{"formula": "VTi3ZrN5(110) slab", "sg": "#107", "case": "6.5 Å slab", "xc": "MACE-MPA-0 (machine-learned potential)", "surface energy [J/m2]": 1.21}
{"formula": "Hf4CN3", "sg": "Pm-3m", "case": "neutral C vacancy, 32-atom cell", "xc": "PBEsol", "density of states within about 0.4 eV of the Fermi level [states/eV per atom]": 0.310}
{"formula": "orthorhombic NiSi(100) slab", "sg": "#62", "case": "5.2 Å slab", "xc": "PBE", "mean distance to the nearest neighbour [Å]": 2.288, "distance between the film's outermost nuclei [Å]": 4.243, "shortest distance between two atoms [Å]": 2.275}
{"formula": "t-HfO2(100) slab", "case": "9.0 Å slab", "xc": "SevenNet-0 (machine-learned potential)", "surface energy [J/m2]": 1.36}
{"formula": "WSeS", "sg": "P-3m1", "case": "sheet, 2 layers", "xc": "LDA", "ionization potential [eV]": 5.85}
{"formula": "ordered Ge0.3Si0.7", "sg": "#160", "case": "P substituting for Ge (site 2 of 3), on 1 of 9 sublattice sites", "xc": "PET-OMat-S (machine-learned potential)", "substitution energy [eV]": 0.09}
{"formula": "GaB2N3(100) slab", "sg": "#44", "case": "6.8 Å slab", "xc": "r2SCAN", "surface energy [J/m2]": 1.69}
{"formula": "VLi6Br4Cl4", "sg": "#139", "xc": "PET-OMat-S (machine-learned potential)", "volume [Å³/atom]": 20.5}
{"formula": "AlGa2As3", "sg": "#156", "case": "Si substituting for Ga (site 1 of 2), on 1 of 8 sublattice sites", "xc": "r2SCAN", "substitution energy [eV]": 1.68}
{"formula": "Bi2SbGaTe6", "sg": "Cm", "case": "sheet, 2 layers", "xc": "rev-vdW-DF2", "ionization potential [eV]": 5.17}
{"formula": "NbSe2", "sg": "#166", "case": "freestanding sheet, 2-layer stack", "xc": "LDA", "work function [eV]": 5.27, "measured": "NbSe2 (P63/mmc): work function 5.9 eV"}
{"formula": "BaCu2As2", "sg": "I4/mmm", "case": "Ni substituting for Cu, 1 in 10", "xc": "PBEsol", "lattice constant a [Å]": 4.176, "lattice constant c [Å]": 11.47, "mean distance from the doped site to its 4 nearest neighbours [Å]": 2.353, "change in volume per atom [%]": -0.470}
{"formula": "anticotunnite Na2S(010) slab", "case": "6.5 Å slab", "xc": "PBEsol", "remark": "doubtful: it includes the strain energy of another functional's geometry", "surface energy [J/m2]": 0.47}
{"formula": "AgScP2S6", "sg": "#163", "case": "freestanding sheet, thickness 1 layer", "xc": "HSE06", "calculated smallest direct gap [eV]": 3.086}
{"formula": "ordered Ge0.875Si0.125", "sg": "#146", "case": "neutral Ge-site vacancy (site 2 of 3), 32-atom simulation cell, Si-rich chemical potentials", "xc": "LDA", "formation energy [eV]": 1.22}
{"formula": "SnTiSr2O6(100) slab", "sg": "#87", "case": "5.6 Å slab", "xc": "PBE", "ionization potential [eV]": 5.50}
{"formula": "ReSnS4", "sg": "#187", "xc": "PBE+D3(BJ)", "lattice constant a [Å]": 3.415, "lattice constant c [Å]": 11.66}
{"formula": "Al4GeO8(001) slab", "sg": "#12", "case": "15.2 Å slab", "xc": "HSE06@PBE", "calculated smallest direct gap [eV]": 3.944}
{"formula": "CdPb3Te4", "sg": "#12", "xc": "PET-OMat-S (machine-learned potential)", "shear modulus (Hill average) [GPa]": 14.58, "Young's modulus (Hill average) [GPa]": 38.88, "Poisson's ratio (Hill average)": 0.334, "longitudinal speed of sound in a polycrystal [km/s]": 2.761, "transverse speed of sound in a polycrystal [km/s]": 1.380, "elastic Debye temperature [K]": 142.6}
{"formula": "Mo(001) slab", "case": "6.3 Å slab", "xc": "r2SCAN", "density of states within about 0.2 eV of the Fermi level [states/eV per atom]": 1.171}
{"formula": "CaF2", "sg": "Pnma", "case": "(001) surface, 7.0 Å film", "xc": "PBEsol", "ionization potential [eV]": 8.11, "measured": "CaF2 (Fm-3m): ionisation energy 11.96 eV (printed as work function, counted from valence band top)"}
{"formula": "β-Si3N4", "case": "neutral Si-site vacancy, supercell of 42 atoms", "xc": "PBEsol", "remark": "doubtful: the moment doesn't fit the electron count, so bands are partly filled on this k-mesh", "net spin moment of the cell [μB]": 3.692, "largest spin moment on one atom [μB]": 0.686}
{"formula": "HfZrO4", "sg": "P21/m", "case": "(010) surface, 3.6 Å film", "xc": "PBE0@PBE", "electron affinity [eV]": 1.35}
{"formula": "Al2YGe2", "sg": "#164", "case": "neutral Al on the Y site, supercell of 30 atoms", "xc": "PBEsol", "density of states within about 0.4 eV of the Fermi level [states/eV per atom]": 0.289}
{"formula": "SnGe2SSe2", "sg": "P3m1", "case": "(11-20) surface, 4.0 Å film", "xc": "HSE03", "calculated smallest direct gap [eV]": 1.806}
{"formula": "ordered BiCl1.5I1.5", "case": "freestanding sheet", "xc": "PBE", "remark": "doubtful", "electron affinity [eV]": 4.01}
{"formula": "hexagonal diamond (C)", "case": "(0001)-oriented surface, 12.5 Å slab, dangling bonds saturated with H", "xc": "SCC-DFTB+LJ (tight binding)", "calculated smallest direct gap [eV]": 7.045, "measured": "bulk C (diamond, Fd-3m): smallest direct gap 7.5 eV (approximate)"}
{"formula": "Y2LaH6F3", "sg": "#166", "xc": "PBEsol", "remark": "doubtful", "hole mass (harmonic mean over directions) [m_e]": 0.196}
{"formula": "SnNiSb2(11-20) slab", "sg": "#160", "case": "8.3 Å slab", "xc": "LDA", "work function [eV]": 4.67}
{"formula": "MgTa2O6", "sg": "P42/mnm", "case": "(001) surface, 13.8 Å film", "xc": "PBEsol", "surface energy [J/m2]": 2.27}
{"formula": "tetragonal PbBaO3", "sg": "#140", "xc": "MACE-MPA-0 (machine-learned potential)", "volume [Å³/atom]": 16.4, "measured": "PbBaO3 (C2/m): volume 15.47 Å³/atom (diffraction)"}
{"formula": "fluorite-type NiSi2(111) slab", "case": "6.2 Å slab", "xc": "PBE", "density of states within about 0.2 eV of the Fermi level [states/eV per atom]": 0.420}